DFT results

α-sodium tetraborate (P-1) by HSE06 hybrid DFT → computed band gap 6.36 eV
cubic aluminum nitride (AlN) (F-43m) by LAK → computed band gap 4.37 eV [experiment: band gap = 5.34 eV (zinc blende, indirect)]
RhSi (P21/c) by r²SCAN+rVV10 → computed band gap 0.00 eV
monoclinic Zn2MoO4(SeO3) (P21) by rev-vdW-DF2 → computed band gap 3.63 eV
zinc-blende beryllium selenide (F-43m), at the r2SCAN geometry by HISS → computed band gap 3.88 eV [experiment: band gap = 4.3 eV (adamantine, 300 K)]
Na2In2GeS6 (Cc) by HSE06 hybrid DFT → computed band gap 3.43 eV [experiment: band gap = 3.17 eV (powder, 298 K, UV-vis diffuse reflectance)]
Li(H2SeO3)(HSeO3) (Pc), on the r2SCAN structure by HSE06 hybrid DFT → computed band gap 5.86 eV [experiment: optical gap = 4.9 eV (single crystal, 298 K, approximate value, optical absorption edge)]
cubic spinel cadmium indate by r²SCANh → computed band gap 2.39 eV
defect chalcopyrite mercury indium selenide by HSE06 hybrid DFT → computed band gap 1.49 eV [experiment: band gap = 1.58 eV (experimental column of Table 2)]
Cs2CdGe3S8 (P212121), on the r2SCAN+rVV10 structure by PBE0 → computed band gap 4.13 eV [experiment: band gap = 3.38 eV (orthorhombic)]
Hg7InS6Cl5 (P-1), on the r2SCAN+rVV10 structure by PBE0 → computed band gap 3.18 eV [experiment: Hg7InS6Cl5 (triclinic): band gap = 2.54 eV]
monoclinic BaAl4Se7 (Pc), geometry from r2SCAN plus rVV10 nonlocal correlation by LAK → computed band gap 3.19 eV
AgInTe2 (I-42d), on the r2SCAN+rVV10 structure by HSE06 with spin-orbit coupling → computed band gap 0.75 eV [experiment: band gap = 0.96 eV (chalcopyrite)]
orthorhombic zirconium triiodide (ZrI3) (Pmmn) by B3LYP (remark: it relaxed far from the starting structure) → computed band gap 1.77 eV
cubic gallium phosphide by HSE06+D3 → computed band gap 2.22 eV [experiment: band gap = 2.24 eV (p-type)]
alpha-strontium metatantalate, at the r2SCAN geometry by HISS → computed band gap 5.66 eV [experiment: band gap = 4.4 eV (orthorhombic)]
monoclinic LaVI5O16 (P21/c) by r²SCAN, corrected for spin-orbit coupling → computed band gap 1.55 eV
YCd4O(BO3)3 (Cm) by SCAN → computed band gap 2.58 eV
orthorhombic lead tetraborate (PbB4O7) (Pmn21) by r2SCAN meta-GGA → computed band gap 4.80 eV
rhombohedral Na2Ta4O11 (R-3c) by HSE06, corrected for spin-orbit coupling → computed band gap 4.93 eV [experiment: band gap = 4.1 eV (powder, UV-vis diffuse reflectance)]
MgAgAs-type ErPdSb by HSE06 hybrid DFT (remark: 4f levels left out) → computed band gap 0.42 eV [experiment: band gap = 0.28 eV (polycrystal, Arrhenius slope of high-temperature resistivity)]
orthorhombic molybdenum diiodide (MoI2) (Cmce) by HSEsol → computed band gap 2.65 eV
tetragonal TlCuSe2 (I-42d) by optB88-vdW → computed band gap 0.00 eV
magnesium aluminate spinel (Fd-3m), at the r2SCAN geometry by G0W0 from HSE06 → computed band gap 9.13 eV